DFT results

NiCu<sub>3</sub>In<sub>2</sub> (P-3m1) by AM05 -> N(E) within ~0.2 eV of E<sub>F</sub> 0.309 states/eV per atom
MgTiO3 (Cmc21) by MACE-MPA-0 (machine-learned potential) (remark: without LO-TO splitting) -> highest optical phonon frequency at Γ 713 cm-1; vs expt.: MgTiO3 (R-3): highest zone-centre phonon 714 cm⁻¹ (powder, 293 K, Raman spectroscopy)
Mo<sub>2</sub>IrNi (Pmmm) by MACE-MPA-0 (machine-learned potential) -> Voigt–Reuss–Hill shear modulus 115.9 GPa, E<sub>VRH</sub> 304.3 GPa, Poisson's ratio ν<sub>H</sub> in the Hill approximation 0.312, longitudinal sound speed in the polycrystalline material 5.694 km s⁻¹, v<sub>t</sub> (polycrystal) 2.974 km s⁻¹, Debye temperature derived from elastic moduli 410.8 K
NaScCdH6 (P-6, no. 174) by PBEsol -> CBM effective mass 0.49 m_e
InGaY4N6 (Cm) by LDA -> calculated lowest direct bandgap 1.055 eV
PbGe3O8 (R-3) by r²SCAN (remark: doubtful) -> harmonic mean of the directional hole effective masses 1.999 m_e
TiRuIrPt (Pmmm) by TPSS -> calculated energy band gap 0.0 eV
Hg<sub>2</sub>SeTe (P3m1), at 0.5 GPa by Stillinger-Weber (force field) -> volume per atom 31 Å^3/atom
CsRbGeCl<sub>4</sub> (I4mm), +1% uniaxial strain along [110] by HSE06 -> volume per atom 34 Å^3/atom
1T-hafnium disulfide, at 4 GPa by r²SCAN+D3(BJ) (remark: without LO-TO splitting) -> highest optical phonon frequency at Γ 361 cm-1; vs expt.: HfS2 (P-3m1) at ambient pressure: highest zone-centre phonon 336 cm⁻¹ (single crystal, Raman scattering)
iodyl fluoride (Cc), +1% biaxial strain in the (010) plane by PBEsol+D3(BJ) (remark: doubtful: this method may have relaxed the cell to another structure than the given one; without LO-TO splitting) -> highest optical phonon frequency at Γ 773 cm-1
Zn7Se4S2Te (Cm) by r²SCAN -> volume per atom 23 Å^3/atom
F (P21/c) by HSE06+D3(BJ) -> volume per atom 19 Å^3/atom
In<sub>2</sub>GaAs<sub>3</sub> (I-4m2) by r²SCAN -> calculated energy band gap 0.2 eV
NaCd<sub>2</sub>GaO<sub>4</sub> (I-42m) by PBEsol -> stiffness matrix element C13 83.07 GPa, stiffness matrix element C33 75.95 GPa, stiffness matrix element C44 42.72 GPa, Poisson's ratio ν<sub>H</sub> in the Hill approximation 0.383, longitudinal sound speed in the polycrystalline material 4.498 km s⁻¹, v<sub>t</sub> (polycrystal) 1.962 km s⁻¹
InGaAl2P4 (P-42m), [001] axis strained uniaxially by +0.8% by PET-OMAD-S (machine-learned potential) (remark: without LO-TO splitting) -> highest optical phonon frequency at Γ 414 cm-1
LaPtGe<sub>2</sub>Sn (I4mm) by rev-vdW-DF2 -> volume per atom 23 Å^3/atom
PtHg2Zn3 (P4/mmm) by SG4 -> lowest zone-center optical phonon frequency (negative if imaginary) 26.81 cm-1
Y<sub>2</sub>TiRh<sub>3</sub> (P4/mmm) by PBEsol -> stiffness matrix element C33 205.9 GPa, stiffness matrix element C44 41.29 GPa, directionally averaged bare plasma frequency 3.873 eV, bare in-plane plasma frequency ω<sub>p</sub>,ab 3.658 eV, ħω_p,c 4.271 eV, direction-averaged resistivity scaling figure of merit (ρ<sub>0λ</sub>) 12.48 10⁻¹⁶ Ω m²
NiCuBi2 (P-3m1) by r²SCAN -> calculated energy band gap 0.0 eV
Mg<sub>2</sub>NiAg<sub>3</sub> (R-3m) by HSE06 -> lowest zone-center optical phonon frequency (negative if imaginary) -45.11 cm-1
RbCd<sub>4</sub>P<sub>2</sub>As (P4/mmm) by PET-OMat-S (machine-learned potential) -> stiffness matrix element C44 2.59 GPa, Poisson's ratio ν<sub>H</sub> in the Hill approximation 0.345
ZnCd<sub>2</sub>C<sub>3</sub>N<sub>6</sub> (C2/m), +2% biaxial strain in the (010) plane, other dimensions held by r²SCAN+D3(BJ)-ATM (remark: without LO-TO splitting) -> highest optical phonon frequency at Γ 2019 cm-1
Cd<sub>3</sub>Zn<sub>3</sub>S<sub>5</sub>Se (P3m1), on the lattice of Mg3Zn3S5Se by HSE06 -> calculated energy band gap 2.5 eV